CsTaOBrF3 [P1] by rVV10 -> lowest optical phonon at the zone centre (negative if imaginary) 57.13 cm⁻¹
rhombohedral Cd3HgS2Se2 [R3m] by PET-MAD-S 1.6 (machine-learned potential) -> lowest optical phonon at the zone centre (negative if imaginary) -65.87 cm⁻¹
trigonal Mo6Ta2Zr [P-31m] by PBEsol -> lowest optical phonon at the zone centre (negative if imaginary) 117.1 cm⁻¹, resistivity from phonons at 300 K (in the basal plane) 7.076 μΩ cm, resistivity from phonons at 300 K (along c) 7.016 μΩ cm, electron-phonon coupling constant λ 0.324, electrons' mean free path at 300 K 12.01 nm
tetragonal Ga2ZnZr [P4/mmm], at 1.5 GPa by SG4 -> lowest optical phonon at the zone centre (negative if imaginary) 129.5 cm⁻¹
rhombohedral TlK2AsCl6 [R3] by r²SCAN -> lowest optical phonon at the zone centre (negative if imaginary) 42.93 cm⁻¹
tetragonal Ga2AgLiS4 [I-42m], -1.2% biaxial strain in the (001) plane by PBEsol -> lowest optical phonon at the zone centre (negative if imaginary) 60.20 cm⁻¹
tetragonal In2Pt2CdMg [P-4m2], +1% biaxial strain in the (001) plane by PET-OMAD-S (machine-learned potential) -> lowest optical phonon at the zone centre (negative if imaginary) 65.50 cm⁻¹
3R-MoSe2 by r2SCAN+D3(BJ) -> lowest optical phonon at the zone centre (negative if imaginary) 170.8 cm⁻¹, mean lattice thermal conductivity at 300 K 34.05 W/(m K), lattice thermal conductivity across the c axis at 300 K 49.35 W/(m K), lattice thermal conductivity along the c axis at 300 K 3.455 W/(m K), mean lattice thermal conductivity at 300 K with a single isotope of each element 37.25 W/(m K) [lab value: MoSe2 (P63/mmc): thermal conductivity 2.5 W/(m K) (along c, 295 K, time-domain thermoreflectance), thermal conductivity 30 W/(m K) (in the basal plane, 295 K, frequency-domain magneto-optical Kerr effect)]
ScCo4Zn [F-43m] by PBEsol -> lowest optical phonon at the zone centre (negative if imaginary) 136.8 cm⁻¹
tetragonal AlIn6P7 [I-4m2] by r²SCAN -> lowest optical phonon at the zone centre (negative if imaginary) 45.30 cm⁻¹, mean lattice thermal conductivity at 300 K 32.75 W/(m K), lattice thermal conductivity across the c axis at 300 K 38.33 W/(m K), mean lattice thermal conductivity at 300 K with a single isotope of each element 32.90 W/(m K)
orthorhombic TiAg2K2S4 [C222] by HSE06 -> lowest optical phonon at the zone centre (negative if imaginary) 16.84 cm⁻¹
trirutile-type Bi2MgO6 by N12 -> lowest optical phonon at the zone centre (negative if imaginary) 55.57 cm⁻¹